Computed values

NiFeMn2 (space group P4mm)
functional: r2SCAN meta-GGA
largest local moment: 3.70 μ_B
Js: 0.00 T
abs(P(EF)): 0.0 %
energy by which FM order is favored over the best competing order: -108 meV per magnetic atom

Co2Y2La (space group R-3m)
functional: DFT (PBEsol)
remark: the magnetic order is undecided
largest local moment: 0.43 μ_B
Js: 0.06 T
abs(P(EF)): 39 %
energy by which FM order is favored over the best competing order: 0.0 meV per magnetic atom

Co2Pd2Be3Al (space group P4/mmm)
functional: r2SCAN meta-GGA
largest local moment: 0.57 μ_B
Js: 0.00 T
abs(P(EF)): 0.0 %
energy by which FM order is favored over the best competing order: -9 meV per magnetic atom

CrS2 (space group P42/mnm)
functional: r²SCAN+rVV10
largest local moment: 2.39 μ_B
Js: 0.44 T
abs(P(EF)): 82 %
energy by which FM order is favored over the best competing order: 83 meV per magnetic atom

TlZrLi2 (space group Fm-3m)
functional: r2SCAN meta-GGA
largest local moment: 0.61 μ_B
Js: 0.00 T
abs(P(EF)): 0.0 %
energy by which FM order is favored over the best competing order: -38.1 meV per magnetic atom

BaAs (space group Fm-3m)
functional: r²SCAN+rVV10
remark: the magnetic order is undecided
largest local moment: 0.61 μ_B
Js: 0.14 T
abs(P(EF)): 70 %
energy by which FM order is favored over the best competing order: 3 meV per magnetic atom

Lu2RhIr (space group P4/mmm)
functional: r2SCAN meta-GGA
remark: the magnetic order is undecided
largest local moment: 0.13 μ_B
Js: 0.01 T
abs(P(EF)): 19 %
energy by which FM order is favored over the best competing order: 0.0 meV per magnetic atom

YFe2SiC (space group Cmcm)
functional: r2SCAN meta-GGA
largest local moment: 1.85 μ_B
Js: 0.00 T
abs(P(EF)): 0.0 %
energy by which FM order is favored over the best competing order: -119 meV per magnetic atom

CoMnAs2 (space group P-3m1)
functional: r2SCAN meta-GGA
largest local moment: 3.74 μ_B
Js: 0.81 T
abs(P(EF)): 51 %
energy by which FM order is favored over the best competing order: 52 meV per magnetic atom

Ir2FeNb (space group P4/mmm)
functional: r2SCAN meta-GGA
largest local moment: 3.30 μ_B
Js: 0.00 T
abs(P(EF)): 0.0 %
energy by which FM order is favored over the best competing order: -56 meV per magnetic atom

Pa5Sb4 (space group P63/mcm)
functional: r²SCAN+rVV10
remark: the magnetic order is undecided
largest local moment: 0.31 μ_B
Js: 0.00 T
abs(P(EF)): 0.0 %
energy by which FM order is favored over the best competing order: 0.0 meV per magnetic atom

FeHF4 (space group Imma)
functional: r²SCAN+U
largest local moment: 4.08 μ_B
Js: 0.00 T
energy by which FM order is favored over the best competing order: -158 meV per magnetic atom

GdAgTe2 (space group P3m1)
functional: r2SCAN meta-GGA
largest local moment: 7.02 μ_B
Js: 0.00 T
energy by which FM order is favored over the best competing order: -2 meV per magnetic atom

Fe12LaB6 (space group R-3m)
functional: r2SCAN meta-GGA
largest local moment: 2.58 μ_B
Js: 1.48 T
abs(P(EF)): 33 %
energy by which FM order is favored over the best competing order: 81 meV per magnetic atom
expt.: ordered moment 0.43 μB (SrNi12B6 type, for Fe, 1.5 K, amplitude-modulated structure, both Fe sites)

Y2BeB3 (space group Pmm2)
functional: r2SCAN meta-GGA
largest local moment: 0.08 μ_B
Js: 0.06 T
abs(P(EF)): 1 %

TlZrMg2 (space group P4/mmm)
functional: r2SCAN meta-GGA
remark: the magnetic order is undecided
largest local moment: 0.31 μ_B
Js: 0.00 T
abs(P(EF)): 0.0 %
energy by which FM order is favored over the best competing order: -1 meV per magnetic atom

IrRh2H2 (space group I4/mmm)
functional: r2SCAN meta-GGA
largest local moment: 0.48 μ_B
Js: 0.32 T
abs(P(EF)): 32 %
energy by which FM order is favored over the best competing order: 5 meV per magnetic atom

CaN2 (space group I4/mmm)
functional: r2SCAN meta-GGA
largest local moment: 0.25 μ_B
Js: 0.00 T
abs(P(EF)): 0.0 %
energy by which FM order is favored over the best competing order: -43 meV per magnetic atom

cubic Laves phase Ir2Ca
functional: r²SCAN+rVV10
largest local moment: 0.23 μ_B
Js: 0.10 T
abs(P(EF)): 4 %
energy by which FM order is favored over the best competing order: 4 meV per magnetic atom

CoThCaH5 (space group I4mm)
functional: r2SCAN meta-GGA
largest local moment: 0.81 μ_B
Js: 0.00 T
energy by which FM order is favored over the best competing order: -61.6 meV per magnetic atom

elpasolite CuNaK2F6
functional: r2SCAN meta-GGA
largest local moment: 1.22 μ_B
Js: 0.00 T
energy by which FM order is favored over the best competing order: -3 meV per magnetic atom

ZrAu2 (space group I4/mmm)
functional: r2SCAN meta-GGA
largest local moment: 0.22 μ_B
Js: 0.00 T
abs(P(EF)): 0.0 %
energy by which FM order is favored over the best competing order: -1 meV per magnetic atom

SnCoScLi (space group F-43m)
functional: r2SCAN meta-GGA
largest local moment: 1.35 μ_B
Js: 0.00 T
abs(P(EF)): 0.0 %
energy by which FM order is favored over the best competing order: -11.7 meV per magnetic atom

PdMnSi (space group P-62m)
functional: r2SCAN meta-GGA
largest local moment: 3.71 μ_B
Js: 0.00 T
abs(P(EF)): 0.0 %
energy by which FM order is favored over the best competing order: -5 meV per magnetic atom

EuNbO3 (space group Pm-3m)
functional: r2SCAN meta-GGA
remark: the magnetic order is undecided
largest local moment: 6.84 μ_B
Js: 1.23 T
abs(P(EF)): 11 %
energy by which FM order is favored over the best competing order: 2 meV per magnetic atom

GaMoScC (space group P63mc)
functional: r2SCAN meta-GGA
remark: the magnetic order is undecided
largest local moment: 0.08 μ_B
Js: 0.02 T
abs(P(EF)): 9 %
energy by which FM order is favored over the best competing order: 1 meV per magnetic atom

TiTa2W (space group Fm-3m)
functional: r²SCAN+rVV10
remark: the magnetic order is undecided
largest local moment: 0.65 μ_B
Js: 0.00 T
abs(P(EF)): 0.0 %
energy by which FM order is favored over the best competing order: -2.6 meV per magnetic atom

Cs2MgMnBr6 (space group Fm-3m)
functional: r²SCAN+rVV10
largest local moment: 4.49 μ_B
Js: 0.00 T
energy by which FM order is favored over the best competing order: -6 meV per magnetic atom

Mn2NaSbS (space group P4mm)
functional: r2SCAN meta-GGA
largest local moment: 3.98 μ_B
Js: 0.00 T
energy by which FM order is favored over the best competing order: -400 meV per magnetic atom

MoBa2O4 (space group I4/mmm)
functional: r2SCAN meta-GGA
largest local moment: 0.91 μ_B
Js: 0.00 T
abs(P(EF)): 0.0 %
energy by which FM order is favored over the best competing order: -58.7 meV per magnetic atom

NbSeS (space group P-3m1)
functional: r²SCAN+rVV10
remark: the magnetic order is undecided
largest local moment: 0.45 μ_B
Js: 0.15 T
abs(P(EF)): 65 %
energy by which FM order is favored over the best competing order: 1 meV per magnetic atom

AgCrSe2 (space group R-3m)
functional: r2SCAN meta-GGA
largest local moment: 3.01 μ_B
Js: 0.00 T
energy by which FM order is favored over the best competing order: -5.1 meV per magnetic atom
expt.: AgCrSe2 (hexagonal delafossite-type, polar R3m): saturation moment per atom 0.7 μB (single crystal, in a saturating field, pulsed-field magnetization); AgCrSe2 (layered R3m, ordered Ag): ordered moment 2.58 μB (for Cr, 1.5 K, neutron powder diffraction)